First-principles data

We ran GGA-PBEsol on YHfPt6 in Cmmm, #65 (Cmmm atomic arrangement) and found that its E_f is -1.07 eV/atom.
When ordered Hf0.5Zr0.5O2 in Cmmm, #65 is calculated with r²SCAN, the K0 is 224 GPa.
We ran HSE on PdAu4 in Immm, #71 (remark: doubtful: it includes the strain energy of another functional's geometry) and found that its E_f is -0.08 eV/atom.
We ran r²SCAN on hexagonal lanthanum oxysulphide (biaxially strained by +4.5% in the (0001) plane, cell otherwise fixed) and found that its calculated energy gap is 3.29 eV.
When ordered Ti0.8Zr0.2Fe in P4/mmm, #123 (lattice parameters set to Hf4ZrFe5 values) is calculated with GGA-PBEsol, the N(E) within ~0.2 eV of EF is 0.507 states/eV per atom, the DOS spin polarization near EF is 32.00 % and the maximum site-projected spin moment is 0.197 Bohr magnetons.
When lithium niobate-type magnesium titanium trioxide (-1% biaxial strain parallel to (0001)) is calculated with r2SCAN+rVV10, the CBM effective mass is 1.86 m_0.
We ran HSE on PbSnBeSe3 in P21/m and found that its calculated energy gap is 0.99 eV.
Experiment gives HfNiSn (F-43m) a shear modulus of 65.9 GPa (half-Heusler, isotropic polycrystal, printed as c44, RUS) and a Young's modulus of 161.1 GPa (half-Heusler, polycrystal, RUS). We ran r²SCAN on half-Heusler hafnium nickel stannide and found that its VRH shear modulus G is 86.52 GPa, its isotropic Young's modulus in the Voigt–Reuss–Hill (VRH) scheme is 215.0 GPa, its elastic modulus C11 is 266.0 GPa, its elastic modulus C12 is 75.72 GPa and its elastic modulus C44 is 81.21 GPa.
When La6InSn2 in P-62m, #189 is calculated with GGA-PBEsol, the volume is 32.0 Å³ per atom.
We ran r²SCAN on NbRu7 in Fm-3m (remark: doubtful) and found that its N(E) within ~0.2 eV of EF is 0.917 states/eV per atom.
We ran GGA-PBEsol on TaMo2 in Fd-3m, #227 (remark: without LO-TO splitting) and found that its highest Γ-point phonon frequency is 373 cm⁻¹.
We ran r²SCAN on BaCuSO in Pmmm and found that its volume is 20.1 Å³ per atom.
Experimentally, Bi2S3 (Pnma) has a Young's modulus of 41.5 GPa, a longitudinal speed of sound of 2.864 km/s and a transverse speed of sound of 1.6 km/s. We ran GGA-PBEsol on bismuth sulphide in P2_1/m, #11 and found that its VRH shear modulus G is 11.69 GPa, its isotropic Young's modulus in the Voigt–Reuss–Hill (VRH) scheme is 29.95 GPa, its Poisson's ratio from the Hill-averaged bulk and shear moduli is 0.281, its speed of sound (longitudinal, polycrystalline) is 2.514 km s⁻¹ and its transverse acoustic velocity vT in polycrystalline form is 1.387 km s⁻¹.
We ran SevenNet-l3i5 (machine-learned potential) on NbVInC in P-3m1, #164 (remark: without LO-TO splitting) and found that its highest Γ-point phonon frequency is 598 cm⁻¹.
We ran PET-OMAD-S (machine-learned potential) on Pb3GeS3Se in R3m, #160 and found that its E_f is -0.45 eV/atom.
When SrCd5Bi4 in P-3m1, #164 (-0.5% uniaxial deformation along [11-20]) is calculated with r²SCAN, the volume is 31.0 Å³ per atom.
We ran DD-RSH-CAM on ordered Cd0.75Mg0.25S0.5Te0.5 in Pmm2, #25 (+1.6% biaxial strain parallel to (100)) and found that its calculated direct band gap is 1.788 eV.
When NbAl8 in I4/mmm, #139 is calculated with r²SCAN, the volume is 16.1 Å³ per atom.
When ordered PbZnS0.5Se1.5 in R3m, #160 is calculated with HSE12s, the calculated energy gap is 0.94 eV.
We ran PBEsol+SOC on VPd5 in Cmmm and found that its N(E) within ~0.2 eV of EF is 1.068 states/eV per atom, its maximum site-projected spin moment is 0.802 Bohr magnetons and its maximum magnitude of the site-projected orbital moment is 0.013 Bohr magnetons.
When Cu3As2O8 in P-1 is calculated with BEEF-vdW (remark: not the ground state), the calculated energy gap is 0.00 eV.
We ran GGA-PBEsol on MnSn4 in Fmmm and found that its N(E) within ~0.4 eV of EF is 0.589 states/eV per atom and its maximum site-projected spin moment is 2.491 Bohr magnetons.
We ran HSE on ZnTl2CdF6 in P4/mmm (at 3 GPa) and found that its lattice parameter a is 4.290 Å, its cell parameter along the c axis is 8.446 Å, its mass density is 7.485 g/cm3 and its mean NN distance is 2.245 Å.
We ran PET-MAD-S 1.6+D3(BJ) (machine-learned potential) on MgY2Te4 in R-3m, #166 and found that its elastic modulus C44 is 11.43 GPa and its Poisson's ratio from the Hill-averaged bulk and shear moduli is 0.245.
We ran mTASK on CsOsF6 in R-3m and found that its magnetic moment per atom is 0.38 Bohr magnetons per atom.
When Mn6CoNi3 in P4mm is calculated with SevenNet-l3i5 (machine-learned potential), the VRH shear modulus G is 91.44 GPa, the isotropic Young's modulus in the Voigt–Reuss–Hill (VRH) scheme is 231.6 GPa, the elastic modulus C11 is 268.8 GPa, the elastic modulus C12 is 43.69 GPa, the elastic modulus C13 is 155.5 GPa and the elastic modulus C33 is 318.1 GPa.
We ran PBEsol+D3 on C5H5NO3S in P2_1/c, #14 (at a pressure of 3 GPa) (remark: doubtful) and found that its hole eff. mass (directional harmonic avg.) is 8.820 m_0.
We ran HSE on CrNiF6 in R-3 (-1% biaxial strain in the (0001) plane) and found that its magnetic moment per atom is 0.00 Bohr magnetons per atom.
When C11H6ClO3P in P-1, #2 is calculated with TASK, the calculated energy gap is 3.09 eV.
When Ba2PbTe3 in P-3m1 (-1% biaxial strain in the (0001) plane) is calculated with r²SCAN, the CBM effective mass is 0.29 m_0.
When MoW3S8 in Imm2 is calculated with rev-vdW-DF2, the hole eff. mass (directional harmonic avg.) is 0.716 m_0.
We ran r2SCAN+D3(BJ) on As2S2Se in R-3m (+1.5% biaxial strain in the (0001) plane, other dimensions held) and found that its CBM effective mass is 0.19 m_0.